{"compound": "Co2NiSi6", "space_group": "Immm", "system": "(100) surface, 7.6 Å film", "method": "r²SCAN", "remark": "doubtful: it includes the strain energy of another functional's geometry", "specific surface energy [J/m2]": 1.86}
{"compound": "orthorhombic Li3PS2Se2", "space_group": "Fmm2", "method": "HSE06@PBE", "remark": "doubtful: the step to a band edge, which was taken from another method's bands, may not hold here", "calculated Eg [eV]": 3.27}
{"compound": "tetragonal RuNiSi4", "space_group": "P4/mmm", "method": "GGA-PBE", "frequency of the lowest Γ-point optical mode (negative values denote imaginary frequencies) [1/cm]": 123.6}
{"compound": "cubic Hf (hafnium)", "space_group": "Fm-3m", "system": "point defect H_i (q = 0), 27-atom supercell", "method": "GGA-PBE", "density of states within about 0.4 eV of the Fermi energy [states/eV per atom]": 1.347}
{"compound": "MnPd4Zn", "space_group": "P21/m", "method": "MACE-MPA-0 (machine-learned potential)", "remark": "not the ground state; without LO-TO splitting", "top zone-centre optical mode [1/cm]": 209}
{"compound": "CoFe", "system": "(100) film, thickness ≈ 8 Å, Mn substituted for the outermost Fe", "method": "GGA-PBE", "remark": "doubtful", "electron spin polarization in an energy window around EF [%]": -54.53}
{"compound": "L11 PtCu(11-20) slab", "space_group": "R-3m", "system": "film 6.8 angstroms in thickness", "method": "r²SCAN", "work function Φ [eV]": 4.60}
{"compound": "tetragonal STO(100) slab", "system": "film 10.9 angstroms in thickness", "method": "SevenNet-l3i5 (machine-learned potential)", "specific surface energy [J/m2]": 0.90}
{"compound": "C54 titanium digermanide(100) slab", "system": "film 11.2 angstroms in thickness", "method": "GGA-PBEsol", "work function Φ [eV]": 4.09}
{"compound": "BiSi3", "space_group": "Im-3m", "method": "r²SCAN", "mean atomic volume [Å3/atom]": 20.8}
{"compound": "orthorhombic SnSiGe2", "space_group": "Pmn21", "system": "point defect Ga_Sn, 1 out of 8", "method": "PBE+D3(BJ)", "density of states within about 0.4 eV of the Fermi energy [states/eV per atom]": 0.096}
{"compound": "rhombohedral Hg2AsI(11-20) slab", "space_group": "R3m", "system": "film 6.7 angstroms in thickness", "method": "LDA", "nearest-neighbor distance averaged over all atoms [angstrom]": 2.564, "slab thickness between the outermost nuclei [angstrom]": 5.004, "separation of the closest pair of atoms [angstrom]": 2.473}
{"compound": "HfRu", "system": "(110) film, about 9 Å thick, with Zr for the outermost Hf", "method": "GGA-PBEsol", "nearest-neighbor distance averaged over all atoms [angstrom]": 2.712, "out-of-plane distance between the outermost atoms [angstrom]": 6.911, "nearest-neighbour separation between a substitutional atom and the host film [angstrom]": 2.781}
{"compound": "Ge2SnSiO8", "space_group": "P1", "method": "GGA-PBEsol", "a [angstrom]": 5.005, "b-axis length [angstrom]": 7.345, "lattice parameter c [angstrom]": 10.22, "ρ_calc [g/cm³]": 3.712, "nearest-neighbor distance averaged over all atoms [angstrom]": 1.730, "mean Si–neighbor distance (4 nearest neighbors) [angstrom]": 1.631}
{"compound": "trigonal TaVN2", "space_group": "P3m1", "method": "GGA-PBEsol", "density of states within about 0.4 eV of the Fermi energy [states/eV per atom]": 0.500}
{"compound": "hexagonal Ga2TeSe", "space_group": "P63mc", "system": "sheet, 3-layer slab", "method": "LDA", "calculated Eg [eV]": 0.63, "experimental value": "GaTe0.5Se0.5 (alloy, monoclinic, C2/m): band gap 1.8 eV (nanostructure, photoluminescence)"}
{"compound": "chalcopyrite copper gallium telluride", "space_group": "I-42d", "method": "GGA-PBEsol", "a [angstrom]": 5.988, "lattice parameter c [angstrom]": 11.96, "ρ_calc [g/cm³]": 6.017, "nearest-neighbor distance averaged over all atoms [angstrom]": 2.567, "separation of the closest pair of atoms [angstrom]": 2.542, "experimental value": "a = 6.013, c = 11.93 Å (chalcopyrite, 298 K), density 5.99 g/cm³ (chalcopyrite)"}
{"compound": "Ga2AlAs3", "space_group": "Imm2", "system": "(010) surface, 6.0 Å film", "method": "PET-OMat-S (machine-learned potential)", "specific surface energy [J/m2]": 0.59}
{"compound": "Cu3TaSeS3", "space_group": "R3m", "method": "r²SCAN", "ρ_calc [g/cm³]": 5.354, "nearest-neighbor distance averaged over all atoms [angstrom]": 2.333, "a [angstrom]": 7.896, "lattice parameter c [angstrom]": 9.420, "mean Se–neighbor distance (4 nearest neighbors) [angstrom]": 2.474, "mean S–neighbor distance (4 nearest neighbors) [angstrom]": 2.335}
{"compound": "tetragonal Mg4PbP2As2", "space_group": "P4/mmm", "system": "point defect F_i (q = 0), 36-atom supercell", "method": "GGA-PBE", "remark": "doubtful", "density of states within about 0.4 eV of the Fermi energy [states/eV per atom]": 0.510}
{"compound": "SnSb2Se2Te2", "space_group": "R3m", "method": "vdW-DF-cx", "mean atomic volume [Å3/atom]": 29.2}
{"compound": "rhombohedral Li6AgZn", "space_group": "R-3m", "system": "point defect Ag_Zn (q = 0), pure-element reservoirs, 32-atom supercell", "method": "GGA-PBEsol", "defect formation enthalpy ΔHf [eV]": -0.22}
{"compound": "trigonal HfZrTiN3", "space_group": "P3m1", "system": "point defect V_Hf (q = 0), pure-element reservoirs, 24-atom supercell", "method": "GGA-PBEsol", "defect formation enthalpy ΔHf [eV]": 3.40}
{"compound": "rhombohedral In2Ga3P5", "space_group": "R3m", "method": "GGA-PBEsol", "K0 [GPa]": 75}